Computed values

Q: What does HSE give for AgF₄H₂Rb (I222, no. 23)?
A: The calculated least direct gap is 4.97 eV and the calculated band gap with spin-orbit coupling is 4.66 eV.

Task: estimate the r²SCAN result for Pt₆RhRu₂ (C2/m, no. 12).
Answer: absorption of a small sphere in water (400 to 700 nm) 8.6 μm²/μm³ and absorption of a small sphere in water (700 to 1350 nm) 1.4 μm²/μm³

Task: estimate the r²SCAN result for CuGdGe (P6₃/mmc, no. 194).
Answer: resistivity times mean free path along worst axis 195 ×10⁻¹⁶ Ω m²

Q: What does r²SCAN give for AgLaO₈S₂ (P3̄m1, no. 164)?
A: The formation energy is -1.91 eV per atom.

Q: What does r²SCAN give for BeSe₂Zn (Cm, no. 8)?
A: The calculated least direct gap is 3.01 eV.

Q: What does r²SCAN give for F₄IK (I4/mcm, no. 140)?
A: The electrons per atom (filled shells, K 3p) is 6.0, the band centre from the valence band top (filled shells, K 3p) is -11.17 eV, the electrons per atom (filled shells, I 5p) is 3.0, the band centre from the valence band top (filled shells, I 5p) is -3.09 eV, the electrons per atom (filled shells, F 2p) is 5.5 and the band centre from the valence band top (filled shells, F 2p) is -3.62 eV.

Task: estimate the r²SCAN+rVV10 shifted to the HSE06 gap result for C₁₂H₃₀IN₆NaO₆ (R3̄, no. 148).
Answer: onset of direct absorption at 1 per μm 5.12 eV, calculated onset above band gap 0.17 eV, onset of direct absorption at 10 per μm 6.37 eV, direct absorption at 589 nm 0.00 per μm and efficiency of an ideal solar cell 0.5 μm thick by direct absorption 0.0 %

Task: estimate the HSE result for C₁₃H₂₃BN₂ (P2₁, no. 4).
Answer: calculated least direct gap 5.24 eV and calculated band gap with spin-orbit coupling 5.22 eV

Q: What does r²SCAN+rVV10 give for Ba₂OS (Cmc2₁, no. 36)?
A: The quadrupole coupling size (S) is 2.79 MHz and the highest NQR line (S) is 1.48 MHz.

Task: estimate the r²SCAN+rVV10 result for MoSeTe₃W (P6̄m2, no. 187).
Answer: electron density of states mass 1.2 m_e, effective density of conduction states at 300 K 3.3e+19 per cm³, distance to the next conduction band 0.93 eV, hole mass 0.79 m_e, hole density of states mass 1.3 m_e and effective density of valence states at 300 K 3.5e+19 per cm³

Q: What does r²SCAN give for MgN₆Si₂Sr₄ (Fddd, no. 70)?
A: The nearest neighbours (Si–N) is 1.73 Å, the nearest neighbours (Mg–N) is 2.16 Å and the nearest neighbours (Sr–N) is 2.51 Å.

Q: What does r²SCAN give for AgBa₆Zn₂ (Immm, no. 71)?
A: The net magnetic moment is 0.01 μB per atom.

Q: What does HSE give for CoF₆KRb₂ (C2/m, no. 12)?
A: The calculated band gap is 4.20 eV.

Task: estimate the r²SCAN result for Pd4Pt (R-3m).
Answer: unscreened plasma energy of free electrons 7.08 eV, least unscreened plasma energy over polarisations 6.50 eV, plasmonic quality −ε1/ε2 at 633 nm 1.0, sunlight absorbed by an opaque piece 23 %, daylight through a 10 nm film 21 % and width of hyperbolic range 0.00 eV

Q: What does r²SCAN give for AuCu₄Gd (F4̄3m, no. 216)?
A: The volume is 14.9 Å³ per atom.

Task: estimate the r²SCAN+U result for LiO₅V₂ (Pmn2₁, no. 31).
Answer: volume 11.8 Å³ per atom
As measured, LiO5V2 (Cmcm) has a volume of 12.53 Å³/atom (diffraction).

Task: estimate the r²SCAN result for O₆PdSr₂Ti (Fm3̄m, no. 225).
Answer: electrons per atom (filled shells, Pd 4d) 7.7, band centre from the valence band top (filled shells, Pd 4d) -4.21 eV, electrons per atom (filled shells, Ti 3d) 2.1, band centre from the valence band top (filled shells, Ti 3d) -3.62 eV, electrons per atom (filled shells, O 2p) 5.0 and band centre from the valence band top (filled shells, O 2p) -2.55 eV

Q: What does r²SCAN shifted to the HSE06 gap + SOC give for ScIn2NpO8 (Cmmm)?
A: The calculated onset above band gap is 0.14 eV, the onset of direct absorption at 10 per μm is 3.50 eV, the direct absorption at 589 nm is 0.00 per μm and the efficiency of an ideal solar cell 0.5 μm thick by direct absorption is 16.5 %.

Q: What does r²SCAN give for CmWN₃ (Ama2, no. 40)?
A: The calculated least direct gap is 1.62 eV.

Task: estimate the r²SCAN result for quadruple perovskite Cu₃NdO₁₂Ru₄.
Answer: volume 10.4 Å³ per atom
Experimentally, it has a volume of 10.36 Å³/atom (diffraction).

Q: What does HSE give for HLa₂LiO₃ (Immm, no. 71)?
A: The calculated least direct gap is 3.96 eV and the calculated band gap with spin-orbit coupling is 3.14 eV.

Q: What does r²SCAN give for Au₃K₂ (Immm, no. 71)?
A: The mean Bader charge (K) is 0.76 e and the mean Bader charge (Au) is -0.51 e.

Q: What does r²SCAN give for Zr4CO (P2/m)?
A: The nearest neighbours (Zr–C) is 2.27 Å and the nearest neighbours (Zr–O) is 2.32 Å.

Q: What does r²SCAN give for Pd₈Pt₂Rh (C2/m, no. 12)?
A: The mean Bader basin volume (Rh) is 14.7 Å³, the mean Bader basin volume (Pd) is 14.6 Å³ and the mean Bader basin volume (Pt) is 16.6 Å³.